## Sr2LaFeO6 (space group Fm-3m)
MACE-MPA-0 (machine-learned potential) results
remark: not the ground state
bulk modulus: 113 GPa

## Cu₂Ge₃S₂Se₃ (space group R3m), at a pressure of 0.5 GPa
DFT (r2SCAN) results
density of states within about 0.2 eV of the Fermi level: 0.470 states/eV per atom

## RbC₂N₂Br (space group C2/m), (001) biaxial strain, ε = -0.75%
DFT (PBEsol) results
lowest optical phonon at the zone centre (negative if imaginary): -94.36 cm⁻¹
mean electronic relative permittivity: 2.281
long-wavelength refractive index (mean over directions): 1.510

## Ti₃Rh (space group Pm3̄m)
PET-OMat-S (machine-learned potential) results
formation energy: -0.30 eV/atom

## calcium dioxide (space group Pa3̄)
SevenNet-0 (machine-learned potential) results
volume: 13.5 Å³/atom

## cadmium monosulfide (space group P6₃mc), at a pressure of 10 GPa
DFT (r2SCAN) results
volume: 22.4 Å³/atom
experiment: CdS (F-43m) at ambient pressure: volume 24.81 Å³/atom (diffraction)

## AgLuMg₂ (space group F4̄3m)
SevenNet-l3i5 (machine-learned potential) results
longitudinal speed of sound in a polycrystal: 3.532 km/s
transverse speed of sound in a polycrystal: 1.782 km/s
elastic Debye temperature: 213.0 K

## AlCuAg (space group Cc)
DFT (PBEsol) results
volume: 14.2 Å³/atom

## HfPdCuIn (space group F-43m), +4.5% biaxial strain in the (110) plane, other dimensions held
DFT (r2SCAN) results
mean distance to the nearest neighbour: 2.825 Å
shortest distance from In to its first shell of neighbours: 2.811 Å
longest distance from In to its first shell of neighbours: 2.949 Å

## Y₂Ba₃S₆ (space group I4/mmm)
DFT (r2SCAN) results
remark: without LO-TO splitting
highest zone-center phonon frequency: 371 cm-1

## WRu2Zn (space group Fm-3m)
DFT (PBEsol) results
density of states within about 0.2 eV of the Fermi level: 0.159 states/eV per atom
mean Fermi velocity: 4.982 10⁵ m/s
Drude plasma energy (mean over directions): 2.861 eV
resistivity times mean free path, ρλ (mean over directions): 32.73 10⁻¹⁶ Ω m²

## TaNb2AsBi2 (space group Imm2)
hybrid DFT (HSE06) results
volume: 20.8 Å³/atom

## AgK₄RbO₂Te (space group P4/mmm)
DFT (r2SCAN) results
formation energy: -1.14 eV/atom

## Sc₂S₂Te (space group P3̄m1)
DFT-LDA results
volume: 21.4 Å³/atom

## ZnCd₅TeS₃Se₂ (space group Cm)
HISS+SOC results
calculated band gap: 1.37 eV

## InSe (space group Pnnm)
PET-OMat-S (machine-learned potential) results
volume: 29.0 Å³/atom